DFT results

At the PBEsol level, In6P5As (C222) (-2.4% biaxial strain in the (001) plane) shows a harmonic mean of the directional hole effective masses of 0.088 m_e, an elastic strain energy of 8.477 meV per atom and a ⟨σ_∥⟩ (tension positive) of -2.223 GPa.

According to PBE, Fe1 Lu1 Ni1 O4 (R3m, No. 160) ((0001)-plane biaxial strain: -2%) has a total magnetic moment per atom of 0.68 μB/atom.

According to PET-OMat-S (machine-learned potential), Al4 Ga1 In1 N6 (P3m1, No. 156) has a formation energy of -0.99 eV per atom.

At the PBE+D3(BJ) level, Rh1 Ru3 (Pm-3m, No. 221) shows a density of states within about 0.2 eV of the Fermi energy of 0.967 states/eV per atom and a mean Fermi velocity ⟨v_F⟩ of 6.200 10⁵ m/s.

At the r2SCAN level, ordered SnS0.5Se1.5 (P3m1, No. 156) shows a calculated minimum vertical band gap of 1.214 eV.

According to PBEsol, Co1 Ni1 Si2 W8 (P422, No. 89) ((001)-plane biaxial strain: -4.5%) has an average volume per atom of 13.4 Å³/atom.

At the optB88-vdW level, K2Sr3La2O7 (Immm) (-1.2% uniaxial strain along [100]) shows an elastic strain energy of 1.060 meV per atom and a tension-positive uniaxial stress of -1.514 GPa.

At the PBE level, C2 Si1 Ti1 (P6_3mc, No. 186) (remark: doubtful) shows a harmonic mean of the directional hole effective masses of 0.707 m_e.

According to PBE, a sheet of ZrTe2 (+3% biaxial strain in its plane) (remark: doubtful) has a density of states within about 0.2 eV of the Fermi energy of 0.193 states/eV per atom.

At the PBE level, TiSi (titanium monosilicide) (R-3m, No. 166) shows an average volume per atom of 15.1 Å³/atom.

According to MACE-MPA-0 (machine-learned potential), Al2 Cu1 Rh1 (Fm-3m, No. 225) (remark: without LO-TO splitting) has a highest phonon wavenumber at q = 0 (without LO–TO splitting) of 306 1/cm.

According to PBEsol, scheelite SrWO4 (I41/a) (+3.6% uniaxial strain along [001]) has an electron effective mass of 2.84 m_e.

According to PBE, Al1 In1 O3 (R32, No. 155) has a C33 of 285.1 GPa, a C44 of 75.57 GPa, a polycrystalline Poisson's ratio ν (Hill average) of 0.304, an aggregate compressional wave velocity V_P of 7.200 km/s, a transverse wave speed c_T in a polycrystalline solid of 3.822 km/s and a θ_D from elastic constants of 573.4 K.

At the PBEsol level, Cs1 Re1 S4 (I4_1/amd, No. 141) (remark: doubtful: it includes the strain energy of another functional's geometry) shows a formation energy of -0.54 eV per atom.

At the MACE-MPA-0 (machine-learned potential) level, Ge1 Pt1 Se1 Te1 (R3m, No. 160) shows an average volume per atom of 22.4 Å³/atom.

According to r2SCAN+D4, MgCd2SeTe2 (Cm) has an electron effective mass of 0.14 m_e.

At the PBE level, NdPd2As2 (I4/mmm) shows an average volume per atom of 19.6 Å³/atom.

At the PET-MAD-S 1.6 (machine-learned potential) level, C4 Si3 W1 (P3m1, No. 156) shows a lowest zone-center optical phonon frequency (negative if imaginary) of 108.8 1/cm.

At the rev-vdW-DF2 level, Sn4SSeTe2 (Pm) shows a formation energy of -0.39 eV per atom.

At the PBE level, trigonal Te (P3121) shows an average volume per atom of 35.8 Å³/atom. Experimentally, it has a volume of 33.99 Å³/atom (diffraction).

At the PBEsol level, Co2 Fe1 Mn1 (P2/m, No. 10) ((010)-plane biaxial strain: +2.4%) shows a mean Fermi velocity ⟨v_F⟩ of 2.537 10⁵ m/s, a spin polarisation of the electronic states near the Fermi level of -2.00 %, a max. atomic spin moment m_s of 2.513 μ_B, an elastic strain energy of 11.98 meV per atom and a ⟨σ_∥⟩ (tension positive) of 7.252 GPa.

At the PBEsol level, ordered Mg0.375Zn0.625Te (Pm, No. 6) shows a calculated minimum vertical band gap of 1.478 eV.

According to PET-OMat-S (machine-learned potential), FePtNi6 (Pmm2) (remark: without LO-TO splitting) has a highest phonon wavenumber at q = 0 (without LO–TO splitting) of 269 1/cm.

According to PBEsol, YAlO3 (yttrium orthoaluminate) (R-3c, No. 167) ((0001)-plane biaxial strain: +3%) has a calculated minimum vertical band gap of 4.472 eV.

At the MACE-MPA-0 (machine-learned potential) level, ScNbH2 (Pmmm) (+1.6% uniaxial strain along [100]) shows a lowest zone-center optical phonon frequency (negative if imaginary) of 118.3 1/cm.

At the LDA level, C1 O4 Si1 (P4/nbm, No. 125) (remark: doubtful: it includes the strain energy of another functional's geometry) shows a formation energy of -1.43 eV per atom.

According to PBE+SOC, V1 W3 (Cmmm, No. 65) ((001)-plane biaxial strain: +0.5%) has a density of states within about 0.2 eV of the Fermi energy of 0.462 states/eV per atom.

According to HSE06@PBE, O5 Sr2 Te1 (C2/c, No. 15) has a calculated minimum vertical band gap of 4.346 eV.

According to PBEsol, CoSi (cobalt monosilicide) (Fm-3m, No. 225) has a density of 5.850 g/cm³, a mean nearest-neighbour distance of 2.311 Å, an a-axis length of 4.623 Å and a minimum nearest-neighbour distance for Co of 2.311 Å. When CoSi (P213) is measured, the density is 6.58 g/cm³.

At the LDA level, Al5 N6 Sc1 (P3m1, No. 156) (remark: doubtful) shows a harmonic mean of the directional hole effective masses of 1.395 m_e.

At the PBEsol level, ordered In0.25Ga0.5Al0.25Sb (R3m, No. 160) shows a lowest zone-center optical phonon frequency (negative if imaginary) of 29.70 1/cm.

At the PBE level, N2 Nb1 Ti1 (P3m1, No. 156) shows a calculated energy gap of 0.00 eV.